We ran HSE06 + SOC on electrons in α-PbF2 (Pnma) and found that its Seebeck coefficient at 900 K and a carrier concentration of 1e+18 cm⁻³ is -761 uV/K, its Seebeck coefficient at 900 K and a carrier concentration of 1e+19 cm⁻³ is -563 uV/K, its Seebeck coefficient at 900 K and a carrier concentration of 1e+20 cm⁻³ is -368 uV/K and its Seebeck coefficient at 900 K and a carrier concentration of 1e+21 cm⁻³ is -192 uV/K.
When n-type conduction in CaBi<sub>2</sub>B<sub>4</sub>O<sub>10</sub> (P-1) is calculated with HSE06 + SOC, the highest power factor normalised by the relaxation time at room temperature is 5.0 ×10¹⁰ W/(m K² s), the highest power factor normalised by the relaxation time at 600 K is 5.3 ×10¹⁰ W/(m K² s) and the highest power factor normalised by the relaxation time at 900 K is 4.7 ×10¹⁰ W/(m K² s).
We ran r²SCAN on the Ti-Fe-Rh-Al compound TiFeRhAl (F-43m) and found that its average Ti vibrational frequency ω<sub>av</sub> is 268 cm^-1, its average Fe vibrational frequency ω<sub>av</sub> is 235 cm^-1, its average Rh vibrational frequency ω<sub>av</sub> is 193 cm^-1 and its average Al vibrational frequency ω<sub>av</sub> is 323 cm^-1.
We ran r²SCAN on Zn<sub>2</sub>GeSiAs<sub>4</sub> (I-42m) and found that its u<sub>rms</sub>,∥c(Zn, 298 K) is 0.102 Å, its root-mean-square displacement of zinc perpendicular to the c axis at 298 K is 0.102 Å, its u<sub>rms</sub>,∥c(Ge, 298 K) is 0.089 Å, its root-mean-square displacement of germanium perpendicular to the c axis at 298 K is 0.085 Å, its u<sub>rms</sub>,∥c(Si, 298 K) is 0.087 Å and its root-mean-square displacement of silicon perpendicular to the c axis at 298 K is 0.084 Å.
We ran r²SCAN + SOC on the strontium phosphide SrP<sub>3</sub> (C2/m) (remark: The undoped crystal's own electrons and holes change the coefficient by 10 μV/K or more up to 10¹⁹ per cm³ at 300 K, up to 10²⁰ at 600 K and up to 10²⁰ at 900 K, and the second set's often at heavier doping and lower temperature too. Those values hang on the gap, and on giving electrons and holes the same relaxation time. r2SCAN can close a real gap. HSE06 gives these bands a gap of 0.31 eV) and found that its 300 K intrinsic carrier concentration is 2.9e+18 cm^-3, its 600 K intrinsic carrier concentration is 1.1e+19 cm^-3 and its 900 K intrinsic carrier concentration is 2.6e+19 cm^-3.
When the barium calcium silver fluoride BaCa<sub>2</sub>AgF<sub>8</sub> (P-1) is calculated with r²SCAN, the rms vibrational amplitude of Ca in the a direction at 298 K is 0.097 Å, the √⟨u_b²⟩ of Ca at 298 K is 0.101 Å, the u<sub>rms</sub>,∥c(Ca, 298 K) is 0.097 Å, the rms vibrational amplitude of F in the a direction at 298 K is 0.128 Å, the √⟨u_b²⟩ of F at 298 K is 0.124 Å and the u<sub>rms</sub>,∥c(F, 298 K) is 0.122 Å.
We ran r²SCAN+rVV10 on the mercury zinc telluride HgZnTe<sub>2</sub> (Pna2<sub>1</sub>) and found that its root-mean-square displacement of Hg along one axis at 298 K is 0.176 Å, its root-mean-square displacement of Zn along one axis at 298 K is 0.140 Å and its root-mean-square displacement of Te along one axis at 298 K is 0.127 Å.
When the barium nickel germanide Ba<sub>2</sub>Ni<sub>5</sub>Ge<sub>4</sub> (C2/m) is calculated with r²SCAN, the ρ(300 K) is 69.0 uOhm cm.
We ran r²SCAN + SOC on BeCdGe<sub>2</sub>P<sub>4</sub> (I-4) and found that its thermopower S (undoped, T = 600 K) is -118 uV/K and its thermopower S (undoped, T = 900 K) is -31 uV/K.
We ran r²SCAN+rVV10 on Sr<sub>5</sub>N<sub>2</sub>S<sub>2</sub> (C2/m) (remark: without LO-TO splitting) and found that its top zone-centre optical mode is 386 cm^-1.
When the silver phosphide Ag<sub>3</sub>P<sub>11</sub> (Cm) is calculated with r²SCAN (remark: signs depend on the cell's orientation), the piezoelectric coefficient d<sub>31</sub> is -1.2 pC/N, the piezoelectric coefficient d<sub>32</sub> is 1.0 pC/N, the piezoelectric coefficient d<sub>33</sub> is -0.7 pC/N and the piezoelectric coefficient d<sub>35</sub> is 1.5 pC/N.
We ran r²SCAN on russellite Bi<sub>2</sub>WO<sub>6</sub> (at 300 K) and found that its phonon frequency at which cumulative κ<sub>lat</sub> reaches 50% of the total is 61 cm^-1 and its phonon frequency at which cumulative κ<sub>lat</sub> reaches 90% of the total is 428 cm^-1.
We ran r²SCAN+U on alpha-VO(TeO<sub>3</sub>) (P2<sub>1</sub>/c) and found that its average V vibrational frequency ω<sub>av</sub> is 326 cm^-1, its average Te vibrational frequency ω<sub>av</sub> is 183 cm^-1 and its average O vibrational frequency ω<sub>av</sub> is 438 cm^-1.
We ran r²SCAN on Sm<sub>3</sub>AgSiS<sub>7</sub> (P6<sub>3</sub>) and found that its average on-site harmonic force constant for silver is 113 N/m, its average on-site harmonic force constant for samarium is 109 N/m, its average on-site harmonic force constant for silicon is 305 N/m and its average on-site harmonic force constant for sulfur is 133 N/m.
When n-type conduction in orthorhombic Li<sub>2</sub>NiO<sub>2</sub> is calculated with HSE06 + SOC, the Seebeck coefficient at 900 K and a carrier concentration of 1e+18 cm⁻³ is -794 uV/K, the Seebeck coefficient at 900 K and a carrier concentration of 1e+19 cm⁻³ is -596 uV/K, the Seebeck coefficient at 900 K and a carrier concentration of 1e+20 cm⁻³ is -398 uV/K and the Seebeck coefficient at 900 K and a carrier concentration of 1e+21 cm⁻³ is -211 uV/K.
We ran r²SCAN + SOC on electrons in Mg3PtO2(BO3)2 (C2/m) (remark: The electrons are so heavy that they may hop rather than move in bands, which the calculation assumes) and found that its highest power factor normalised by the relaxation time at room temperature is 12 ×10¹⁰ W/(m K² s), its highest power factor normalised by the relaxation time at 600 K is 16 ×10¹⁰ W/(m K² s) and its highest power factor normalised by the relaxation time at 900 K is 17 ×10¹⁰ W/(m K² s).
We ran r²SCAN on RbY2CuS4 (Cmcm) and found that its electron Fröhlich coupling constant is 1.76, its polaron binding energy E<sub>pol</sub> (electron) is 63 meV, its electron polaron effective mass is 1.0 m₀, its dimensionless Fröhlich hole–phonon coupling constant is 2.01, its polaron binding energy E<sub>p</sub> (holes) is 72 meV and its hole-polaron mass m<sub>pol</sub> is 1.4 m₀.
We ran r²SCAN+rVV10 on SrGeSe<sub>2</sub> (Pmc2<sub>1</sub>) (at 300 K) and found that its frequency at which the normalised accumulated lattice thermal conductivity for 100 nm crystallites reaches 50% is 59 cm^-1 and its frequency at which the normalised accumulated lattice thermal conductivity for 100 nm crystallites reaches 90% is 134 cm^-1.
We ran r²SCAN on Sr3Mo2N6 (Imm2) (at 600 K) and found that its median mean free path of heat-carrying phonons is 13 nm, its median v<sub>g</sub> (heat carriers) is 3.3 km/s and its median phonon scattering time for heat-carrying modes is 3.7 ps.
When n-type conduction in Lu-Cu-Sn compound LuCuSn (P6<sub>3</sub>mc) is calculated with HSE06 + SOC, the Seebeck coefficient at room temperature and a carrier concentration of 1e+18 cm⁻³ is -9 uV/K, the Seebeck coefficient at room temperature and a carrier concentration of 1e+19 cm⁻³ is -9 uV/K, the Seebeck coefficient at room temperature and a carrier concentration of 1e+20 cm⁻³ is -9 uV/K and the Seebeck coefficient at room temperature and a carrier concentration of 1e+21 cm⁻³ is -8 uV/K.
When the strontium palladium fluoride Sr<sub>2</sub>PdF<sub>6</sub> (Cmce) is calculated with r²SCAN, the volume per atom is 15.5 Å3/atom.
We ran r²SCAN on ErZnAsO (P4/nmm) (at 300 K) and found that its phonon frequency at which cumulative κ<sub>lat</sub> reaches 50% of the total is 60 cm^-1 and its phonon frequency at which cumulative κ<sub>lat</sub> reaches 90% of the total is 389 cm^-1.
We ran r²SCAN+rVV10 on HfGeTe<sub>4</sub> (Cmc2<sub>1</sub>) (at 600 K) and found that its κ<sub>L</sub> along a is 3.1 W/(m·K), its lattice thermal conductivity along the b axis is 0.49 W/(m·K) and its c-axis lattice thermal conductivity is 1.2 W/(m·K).
We ran r²SCAN on La<sub>6</sub>MnGe<sub>2</sub>S<sub>14</sub> (P3) and found that its shortest Ge–S bond length is 2.18 Å, its shortest Mn–S bond length is 2.62 Å and its shortest La–S bond length is 2.87 Å.
When Bi<sub>2</sub>O<sub>2</sub>S (P-3m1) is calculated with HSE06 + SOC, the thermopower S (undoped, T = 900 K) is -414 uV/K.
We ran r²SCAN+rVV10 on the lanthanum palladium sulfide La<sub>2</sub>PdS<sub>3</sub> (C2/c) (remark: without LO-TO splitting) and found that its top zone-centre optical mode is 341 cm^-1.
When LaEr3S6 (P21/m) is calculated with r²SCAN, the F<sub>vib</sub>(50 K) is 34 meV/atom, the F<sub>vib</sub>(100 K) is 30 meV/atom, the F<sub>vib</sub>(200 K) is 12 meV/atom, the F<sub>vib</sub>(298 K) is -17 meV/atom, the F<sub>vib</sub>(600 K) is -146 meV/atom and the F<sub>vib</sub>(1000 K) is -377 meV/atom.
When Ba2MnTaO6 (I4/mmm) is calculated with r²SCAN+U and HSE06, the electronic contribution to the dielectric constant is 4.72, the ionic permittivity is 24.4, the real part of the refractive index is 2.17, the refractive index anisotropy (Δn) is 0.147, the reflectance R (hν < E<sub>g</sub>) is 0.136 and the electronic part of the polarisability (α<sub>el</sub>) is 17.8 Å³ per formula unit.
We ran HSE06 + SOC on the thallium silver sulfide TlAgS (Pnma) and found that its thermopower S (undoped, T = 600 K) is -220 uV/K and its thermopower S (undoped, T = 900 K) is -144 uV/K.
We ran r²SCAN on Ag<sub>2</sub>MoTe<sub>4</sub>O<sub>12</sub> (C2/c) and found that its volume per atom is 14.9 Å3/atom. Experimentally, it has a volume of 14.84 Å³/atom (293 K, diffraction).
We ran r²SCAN on the neodymium nickel gallium sulfide Nd<sub>3</sub>NiGaS<sub>7</sub> (P6<sub>3</sub>) (at 600 K) and found that its κ<sub>L</sub> along a is 0.78 W/(m·K), its lattice thermal conductivity along the b axis is 0.78 W/(m·K) and its c-axis lattice thermal conductivity is 1.3 W/(m·K).
We ran r²SCAN+rVV10 on the gadolinium scandium bromide GdScBr<sub>6</sub> (C2) (at 300 K) and found that its phonon thermal conductivity (κ<sub>ph</sub>) is 0.63 W/(m·K), its isotopically pure κ<sub>ph</sub> is 0.63 W/(m·K), its lattice thermal conductivity at a grain size of 100 nm is 0.52 W/(m·K), its lattice thermal diffusivity (D<sub>lat</sub>) is 0.51 mm²/s, its C<sub>V</sub>/V is 1.22 MJ/(m³ K) and its heat-capacity-weighted phonon–phonon linewidth in per cent of frequency is 3.2.